SevenNet-l3i5 (machine-learned potential) predicts that GeHgMn2Ni4 (space group No. 166) has a mean atomic volume of 13 A^3/atom.
GGA-PBEsol predicts that AsNaPb (space group No. 129) has a mean atomic volume of 30 A^3/atom.
GGA-PBE gives La5O9Y (space group No. 156) (biaxially strained by -1.2% in the (0001) plane) a mean atomic volume of 16 A^3/atom.
GGA-PBEsol predicts that O6Pb2TiZr (space group No. 99) (uniaxially strained by -3% along [110]) has a mean atomic volume of 13 A^3/atom.
GGA-PBEsol predicts that BiNaS2 (space group No. 166) has a mean atomic volume of 23 A^3/atom.
PET-OMat-S (machine-learned potential) predicts that Ba2Hf2Bi3Br3 (space group P-6m2) has a mean atomic volume of 34 A^3/atom.
SevenNet-0 (machine-learned potential) gives O3RuSr (space group No. 74) a mean atomic volume of 13 A^3/atom. Experimentally, O3RuSr (Pnma) has a volume of 12.08 Å³/atom (diffraction).
WC predicts that GaIn3N4 (space group No. 156) has a mean atomic volume of 15 A^3/atom.
GGA-PBE predicts that La3N3O4Ti2 (space group No. 119) has a mean atomic volume of 13 A^3/atom.
GGA-PBEsol gives AlH2ScTe2 (space group No. 25) a mean atomic volume of 17 A^3/atom.
GGA-PBEsol predicts that TiIr2PtSi4 (space group Pm) has a mean atomic volume of 15 A^3/atom.
PBE+U predicts that CaNi2O6Sn (space group No. 38) has a mean atomic volume of 11 A^3/atom.
r²SCAN gives cubic perovskite BaO3Ru (P = 2 GPa) (remark: doubtful) a mean atomic volume of 13 A^3/atom. Measurements on BaO3Ru (R-3m) at ambient pressure find a volume of 13.78 Å³/atom (diffraction).
vdW-DF-C09 predicts that A15 SnTa3 has a mean atomic volume of 18 A^3/atom. As measured, SnTa3 (Pm-3n) has a volume of 18.36 Å³/atom (diffraction).
GFN1-xTB (tight binding) predicts that MoS4Zr (space group No. 65) (remark: doubtful: it relaxed to a cell whose proportions differ from the given one's by over 8%) has a mean atomic volume of 21 A^3/atom.
SevenNet-l3i5+D3(BJ) (machine-learned potential) predicts that O2SnZn (space group No. 25) has a mean atomic volume of 17 A^3/atom.